First-principles data

DFT (PBEsol) gives ZrNb₃O₈ (No. 121) ((110) in-plane biaxial strain of -1.5%) (remark: doubtful) a N(E) within ~0.4 eV of E_F of 0.796 states/eV per atom. DFT (PBE) predicts that Al₃LuO₆ (No. 146) (in the GaAl₃O₆ lattice) has a calculated bandgap of 5.5 eV. MACE-MPA-0 (machine-learned potential) gives Ta₂AlLuO₈ (No. 3) an atomic volume of 12 Å3/atom. MACE-MPA-0 (machine-learned potential) gives HfSrP₂ (No. 166) (at a pressure of 1.5 GPa) an atomic volume of 22 Å3/atom. revPBE gives VNbTaN₃ (No. 156) (at a pressure of 4 GPa) a calculated bandgap of 0.0 eV. DFT (PBEsol) gives In₃AsSb₂ (No. 44) (at a pressure of 1 GPa) an atomic volume of 32 Å3/atom. DFT (r2SCAN) gives GaAl4As5 (Cm) (-2% uniaxial strain along [001]) a maximum distance from As to its first-shell neighbors of 2.457 angstrom and a mean transverse strain ε_trans of 0.401 %. DFT (PBEsol) predicts that CuRu₃ (No. 187) has a N(E) within ~0.2 eV of E_F of 0.721 states/eV per atom, a mean Fermi speed of 5.136 10⁵ m/s, a direction-averaged Drude plasma frequency of 6.676 eV, an ab-plane unscreened plasma frequency of 7.274 eV, an unscreened plasma frequency along c of 5.281 eV and a direction-averaged resistivity scaling figure of merit (ρ_0λ) of 6.371 10⁻¹⁶ Ω m². DFT-LDA gives Cu4SnSiO8 (P2/m) a calculated bandgap of 0.0 eV. DFT (PBE) predicts that PdMn₂SSe₂ (No. 156) has a N(E) within ~0.2 eV of E_F of 0.324 states/eV per atom, a near-E_F spin polarization of 66.56 % and a maximum local spin moment of 3.864 μB. AM05 gives NbTaO₄ (No. 65) a formation energy of -2.6 eV per atom. hybrid DFT (HSE06) gives luzonite-type In3GaAs4 (P-43m) a calculated bandgap of 0.8 eV. When In3GaAs4 (alloy, F-43m) is measured, the band gap is 0.57 eV (13 K, photoluminescence). MS2 predicts that MoWTe₄ (No. 6) has a N(E) within ~0.4 eV of E_F of 0.317 states/eV per atom. DFT (PBEsol) gives PbF₂ (No. 225) ((111) in-plane biaxial strain of +1.5%) a cell parameter a of 5.918 angstrom, a ρ of 7.864 g cm⁻³, a mean nearest-neighbour distance of 2.531 angstrom, a smallest first-neighbour distance of fluorine of 2.531 angstrom, a maximum distance from F to its first-shell neighbors of 2.573 angstrom and an out-of-plane strain normal to (111) of -1.695 %. Experimentally, unstrained PbF2 (fluorite, Fm-3m) has a density of 7.79 g/cm³ (300 K, X-ray density). Experimentally, unstrained PbF2 (β, fluorite, Fm-3m) has a = 5.94 Å. r²SCAN+rVV10 predicts that Ti₂SiPb (No. 187) ((0001) in-plane biaxial strain of -0.5%) has a N(E) within ~0.2 eV of E_F of 0.566 states/eV per atom. DFT (PBE) predicts that LaFeAl2O6 (P4/mmm) has a net magnetization of 0.5 μB per atom. SevenNet-l3i5 (machine-learned potential) gives WTa₇CN₅ (No. 38) a K_0 of 292 GPa. DFT-LDA gives δ-WN (No. 187) a formation energy of -0.5 eV per atom. Experiment gives it a formation enthalpy of -24.5 kJ/mol, or -0.127 eV/atom (δ, WC-type, 298 K). DFT (r2SCAN) gives a sheet of HfSe2 a hole eff. mass (directional harmonic avg.) of 0.198 m₀. rVV10 gives GeZnO₂ (No. 11) (in the SnZnO₂ lattice) a calculated bandgap of 0.9 eV. DFT (PBEsol) gives Al₂Li₃ (No. 166) ((0001) in-plane biaxial strain of +1%) an atomic volume of 16 Å3/atom. DFT (PBEsol) gives SiGeO₄ (No. 186) a CBM effective mass of 0.47 m₀. DFT (PBEsol) predicts that SnSi₅Ge₆ (No. 5) ((010) in-plane biaxial strain of -1%) (remark: without LO-TO splitting) has a top zone-centre optical mode of 407 1/cm. r²SCAN+D3(BJ)-ATM gives AlCl₃ (No. 12) (remark: without LO-TO splitting) a top zone-centre optical mode of 449 1/cm.